Computed values

Crystal	Symmetry	System	Theory	Remark	Result	experiment
AgBiSF2	Cmcm	(100) surface, 7.6 Å film	HSE06	-	mean nearest-neighbour distance 2.267 Å; slab thickness between the outermost nuclei 6.762 Å; minimum interatomic distance 2.167 Å	-
(100)-oriented tetragonal FeCoGa surface	I4mm	4.3 Å thick	HSE12s	-	near-Fermi-level density of states (DOS, window half-width ≈ 0.2 eV) 0.165 states/eV per atom; spin polarization around the Fermi energy -21.51 %; maximum local spin moment 3.325 μB	-
(100)-oriented tetragonal CrSnO₄ surface	I-4m2	5.7 Å thick	r2SCAN	-	net magnetization 0.33 μB per atom	-
(101)-oriented tetragonal BeCu₂I₄ surface	I-42m	21.0 Å thick	r²SCAN+D4	-	surface energy per unit area 0.21 J/m²	-
V5Ir	Cmmm	(010) surface, 18.7 Å film	r²SCAN+SOC	-	near-Fermi-level density of states (DOS, window half-width ≈ 0.2 eV) 0.897 states/eV per atom	-
(110)-oriented monoclinic Pd₈Al₂Sb surface	C2/m	11.6 Å thick	r²SCAN+SOC	-	WF 4.46 eV	-
cubic TiTa₆W	Pm-3	-	HSE06	-	near-Fermi-level density of states (DOS, window half-width ≈ 0.4 eV) 0.638 states/eV per atom	-
rhombohedral In₇AlAs₈	R3m	neutral In interstitial, 48 atoms per supercell	HSE06	-	calculated HOMO-LUMO gap 0.000 eV	-
orthorhombic silver(I) tungstate (Ag₂WO₄)	Pnnm	-	HSE06	doubtful: it relaxed to a cell whose proportions differ from the given one's by over 8%	calculated largest energy gap near the Fermi level 3.340 eV; calculated HOMO-LUMO gap 3.340 eV	Ag2WO4 (Fd-3m): band gap 3.21 eV (powder, diffuse reflectance)
(111)-oriented cubic Ir₃Rh surface	Pm-3m	17.6 Å thick	HSE03	doubtful	near-Fermi-level density of states (DOS, window half-width ≈ 0.2 eV) 0.930 states/eV per atom	-
(111)-oriented cubic Cs₂ThI₆ surface	Fm-3m	6.9 Å thick	HSE06	-	calculated Eg 4.30 eV	-
Ta4NbW	P4/mmm	(101) surface, 9.3 Å film	r²SCAN+SOC	-	WF 3.86 eV	-
Sr2CoZnO2Se2	Cm	S substituting for O (next to 1 Zn), 1 in 8	r²SCANh	-	calculated largest energy gap near the Fermi level 2.496 eV; calculated HOMO-LUMO gap 2.496 eV; net μ_spin per cell 0.000 μB; maximum local spin moment 2.391 μB	-
monoclinic InSbS₂	Cm	-	rVV10	-	VRH shear modulus G 14.49 GPa; polycrystalline Young's modulus (Hill) 38.14 GPa; VRH Poisson's ratio 0.316	-
hexagonal Ta₄Al₃	P6/mmm	neutral interstitial N, 28 atoms per supercell	r2SCAN	-	near-Fermi-level density of states (DOS, window half-width ≈ 0.4 eV) 0.622 states/eV per atom	-
AuCu I	-	Ca replacing Cu, sublattice concentration 1/16	r²SCAN+SOC	doubtful: it includes the strain energy of another functional's geometry	substitution energy -0.60 eV	-
cubic zirconium trialuminide	-	neutral vacant Zr site, 32 atoms per supercell	r2SCAN	-	mean radial shift ⟨Δr⟩ of the defect's first neighbours (negative if inward) -0.071 Å; maximum host-atom displacement 0.071 Å	-
orthorhombic MnAu₅Cu₆	Immm	-	r2SCAN	-	net magnetization 0.35 μB per atom	-
In6AlGaPtO8	F-43m	-	mBJ	-	hole effective mass (harmonic mean over directions) 1.797 m_e	-
orthorhombic Mo₄AgCuAl₁₀	Pmmm	neutral Al on the Mo site (site 1 of 3), 32 atoms per supercell	PBEsol	-	near-Fermi-level density of states (DOS, window half-width ≈ 0.4 eV) 0.304 states/eV per atom	-
Sc₃RhGaAl₂Sn₂	-	(010) surface slab, thickness ≈ 12 Å, indexed as {10-10} in the underlying hexagonal cell, Zr substituted for the outermost Sc	r2SCAN	-	WF 3.76 eV	-
SnGe6Se2S3Te2	Imm2	-	r2SCAN	-	average distance from S to its 6 nearest neighbors 2.915 Å	-
Ni3InSnSe2	R-3m	neutral Sn vacancy, 28-atom cell	AM05	-	near-Fermi-level density of states (DOS, window half-width ≈ 0.4 eV) 0.555 states/eV per atom	-
orthorhombic cobalt monogermanide (CoGe)	Pnma	-	SevenNet-l3i5 (machine-learned potential)	-	atomic volume 13.4 Å^3/atom	-